Within EAM (force field), TiPd7 (space group Fm-3m) (remark: without LO-TO splitting) is found to have a highest-frequency Γ mode without LO–TO splitting of 268 1/cm.
tetragonal BaCu$_{2}$P$_{4}$ (space group I4/mmm) was studied in PBEsol (remark: without LO-TO splitting), where its highest-frequency Γ mode without LO–TO splitting equals 480 1/cm.
Within PBEsol, orthorhombic LaNiO$_{3}$ (space group Imma) ([010]–[001] shear strain: +2.25%) (remark: without LO-TO splitting) is found to have a highest-frequency Γ mode without LO–TO splitting of 606 1/cm.
SrCaO2 (space group R-3m) (-4.5% biaxial strain in the (11-20) plane) was studied in PBEsol (remark: without LO-TO splitting), where its highest-frequency Γ mode without LO–TO splitting equals 484 1/cm.
Within PET-OMAD-S (machine-learned potential), trigonal TaTi$_{2}$N$_{3}$ (space group P31m) (remark: without LO-TO splitting) is found to have a highest-frequency Γ mode without LO–TO splitting of 589 1/cm.
trigonal LiIrS$_{2}$ (space group P-3m1) was studied in LDA (remark: without LO-TO splitting), where its highest-frequency Γ mode without LO–TO splitting equals 367 1/cm.
Within r2SCAN, orthorhombic Ga$_{2}$NSb (space group Pmc2$_{1}$) (at a pressure of 2 GPa) (remark: without LO-TO splitting) is found to have a highest-frequency Γ mode without LO–TO splitting of 578 1/cm.
rhombohedral Mn$_{2}$YBiO$_{6}$ (space group R3) (fixed Mg$_{2}$YBiO$_{6}$ cell) was studied in PBEsol (remark: without LO-TO splitting), where its highest-frequency Γ mode without LO–TO splitting equals 483 1/cm.
trigonal InAl$_{3}$N$_{2}$As$_{2}$ (space group P3m1) (fixed GaAl$_{3}$N$_{2}$As$_{2}$ cell) was studied in PBEsol (remark: without LO-TO splitting), where its highest-frequency Γ mode without LO–TO splitting equals 711 1/cm.
Within r2SCAN, delafossite LaCuO$_{2}$ (space group R-3m) ((0001) plane strained biaxially by -2.4%) (remark: without LO-TO splitting) is found to have a highest-frequency Γ mode without LO–TO splitting of 656 1/cm. As measured, unstrained LaCuO2 (3-layer polytype, R-3m) has a highest zone-centre phonon of 652 cm⁻¹ (powder, Raman).
Within r2SCAN, tetragonal ScPd$_{2}$Au (space group P4/mmm) (remark: without LO-TO splitting) is found to have a highest-frequency Γ mode without LO–TO splitting of 205 1/cm.
Within PET-OMat-S (machine-learned potential), Ga2AlAsSb2 (space group I-4m2) (-2% uniaxial strain along [110]) (remark: without LO-TO splitting) is found to have a highest-frequency Γ mode without LO–TO splitting of 244 1/cm.
orthorhombic TaW$_{3}$Mo$_{4}$ (space group Pmmm) (+1.5% equibiaxial strain in (100), other strain components zero) was studied in PBEsol (remark: without LO-TO splitting), where its highest-frequency Γ mode without LO–TO splitting equals 249 1/cm.
β-GaSe ((10-10) plane strained biaxially by -1%) was studied in rVV10 (remark: without LO-TO splitting), where its highest-frequency Γ mode without LO–TO splitting equals 291 1/cm. When unstrained GaSe (hexagonal layered (beta), P63/mmc) is measured, the highest zone-centre phonon is 306.4 cm⁻¹ (single crystal, Raman scattering).
triclinic PtSe$_{2}$Cl$_{6}$ (space group P-1) was studied in rVV10 (remark: without LO-TO splitting), where its highest-frequency Γ mode without LO–TO splitting equals 361 1/cm.
Within r2SCAN, trigonal In$_{6}$P$_{3}$AsSb$_{2}$ (space group P3m1) (-0.5% axial strain in the [1-100] direction) (remark: without LO-TO splitting) is found to have a highest-frequency Γ mode without LO–TO splitting of 318 1/cm.